When the (1 1 0) ordered PbS₀.₅Se₀.₅ surface (space group P4/mmm) (thickness t = 9.0 Å) is calculated with DFT-LDA, the E_vac − E_VBM is 4.47 eV.
When the (1 1 0) chalcopyrite silver gallium sulfide surface (thickness t = 4.1 Å) is calculated with DFT (PBEsol), the E_vac − E_VBM is 6.36 eV.
When the (1 1 0) zinc selenide surface (thickness t = 8.0 Å) is calculated with DFT (PBE), the E_vac − E_VBM is 5.77 eV. Experimentally, it has an ionisation energy of 6.82 eV ((110) face).
When the (112̄0) ordered Si₀.₅Ge₀.₂₅Sn₀.₂₅ surface (space group P3m1) (d_slab = 4.1 Å, hydrogen termination) is calculated with DFT-LDA, the E_vac − E_VBM is 5.45 eV.
We ran DFT-LDA on a two-dimensional crystal of ordered GeS₀.₅Se₀.₅ (space group Pmc2₁) (1-layer) and found that its E_vac − E_VBM is 4.84 eV. In experiments on GeS0.5Se0.5 (alloy, Pnma), the ionisation energy is 5.6 eV (XPS).
When the (11-20) surface of In3PAsSb (space group P3m1) (8.7 Å film) is calculated with DFT (PBE), the E_vac − E_VBM is 4.86 eV.
When the (101̄1) hexagonal lanthanum oxysulfide surface (thickness t = 9.3 Å) is calculated with PBE0@PBE, the E_vac − E_VBM is 5.86 eV.
We ran PW91 on the (1 0 0) ordered Ge₀.₅Si₀.₅O₂ surface (space group Cmmm) (thickness t = 6.1 Å) and found that its E_vac − E_VBM is 8.25 eV.
We ran DFT (PBEsol) on the (112̄0) ordered InP₀.₅As₀.₅ surface (space group R3m) (thickness t = 10.6 Å) and found that its E_vac − E_VBM is 5.02 eV.
When the (112̄0) GaAlNAs surface (space group P3m1) (thickness t = 9.0 Å) is calculated with DFT (PBE), the E_vac − E_VBM is 4.77 eV.
We ran PW91 on the (112̄0) ordered In₀.₅Al₀.₅As₀.₅Sb₀.₅ surface (space group R3m) (thickness t = 6.5 Å) and found that its E_vac − E_VBM is 4.84 eV.
When the (1 1 0) beta-gallium nitride surface (thickness t = 8.0 Å) is calculated with PBE+D3(BJ), the E_vac − E_VBM is 5.68 eV. In experiments on GaN (P63mc), the ionisation energy is 7.5 eV (p-type; sum of electron affinity and band gap).
When a sheet of NiTiCl6 (space group R3) (1 layer) is calculated with rev-vdW-DF2, the E_vac − E_VBM is 7.02 eV.
When the (112̄0) 2H-LiNbS₂ surface (thickness t = 8.3 Å) is calculated with DFT (PBEsol), the E_vac − E_VBM is 4.09 eV.
We ran r2SCAN+D3(BJ) on a sheet of Cd2AsI (space group P3m1) (1 layer) (remark: doubtful) and found that its E_vac − E_VBM is 4.35 eV.
We ran revPBE+D3(BJ) on the (11-20) surface of wurtzite GaSb (space group P63mc) (8.6 Å film) and found that its E_vac − E_VBM is 4.70 eV. As measured, GaSb (F-43m) has an ionisation energy of 4.91 eV.
We ran DFT (PBE) on the (1 1 0) zinc-blende indium nitride surface (thickness t = 8.9 Å) and found that its E_vac − E_VBM is 5.19 eV.
We ran DFT (PBEsol) on the (0 0 1) clinoenstatite-type magnesium metagermanate surface (thickness t = 7.6 Å) and found that its E_vac − E_VBM is 6.60 eV.
When the (112̄0) ordered Mg₀.₅Cd₀.₅S surface (space group R3̄m) (thickness t = 3.8 Å) is calculated with DFT (PBE), the E_vac − E_VBM is 5.66 eV.
When a (010)-oriented slab of ordered Sn₀.₅Si₀.₅O₂ (thickness ≈ 9 Å, indexed as {100} in the underlying tetragonal cell, Se substituted for the outermost O) is calculated with DFT (PBEsol), the E_vac − E_VBM is 5.50 eV.
When the (112̄0) ordered Mg₀.₂₅Zn₀.₇₅O surface (space group R3m) (thickness t = 4.8 Å) is calculated with DFT (PBEsol), the E_vac − E_VBM is 5.69 eV.
When a two-dimensional crystal of GaSbSe₂Te (space group R3m) (1-layer) is calculated with PBE+D3 (remark: doubtful), the E_vac − E_VBM is 5.38 eV.
We ran r2SCAN meta-GGA on the (0 1 0) ordered LiCl₀.₇₅Br₀.₂₅ surface (space group C2/m) (thickness t = 3.6 Å) and found that its E_vac − E_VBM is 7.17 eV.
We ran PBE+D3(BJ) on the (1 0 0) InAl₂P₃ surface (space group Cmc2₁) (thickness t = 17.9 Å) and found that its E_vac − E_VBM is 5.62 eV.
When the (1 1 1) surface of vacancy-ordered double perovskite cesium hexachloroplumbate(IV) (thickness t = 12.5 Å) is calculated with r2SCAN+D3(BJ), the E_vac − E_VBM is 7.33 eV.
When a two-dimensional crystal of HfSSe (space group P3m1) (1-layer) is calculated with MS2 (remark: doubtful), the E_vac − E_VBM is 5.95 eV.
When the (112̄0) In₂NAs surface (space group R3m) (thickness t = 5.8 Å) is calculated with DFT (PBEsol), the E_vac − E_VBM is 4.84 eV.
When the (0001) β-silicon nitride surface (thickness t = 7.3 Å) is calculated with DFT (PBE), the E_vac − E_VBM is 5.76 eV.
We ran HSE06 hybrid DFT on the point defect Ge_In in a sheet of indium monosulfide (with 5.56% germanium) (remark: doubtful: the step to a band edge, which was taken from another method's bands, may not hold here) and found that its E_vac − E_VBM is 4.57 eV.
When a two-dimensional crystal of CoNiBr₄ (space group C2/m) (2 ML) is calculated with HSE06 hybrid DFT, the E_vac − E_VBM is 7.24 eV.
When a two-dimensional crystal of P-copper tungsten sulfide (1-layer) is calculated with r2SCAN+D3(BJ), the E_vac − E_VBM is 5.86 eV.
We ran r2SCAN meta-GGA on the (1 1 0) gallium phosphide surface (thickness t = 9.6 Å) and found that its E_vac − E_VBM is 5.60 eV. In experiments on the (110) surface of GaP (F-43m), the ionisation energy is 6.01 eV ((110) face).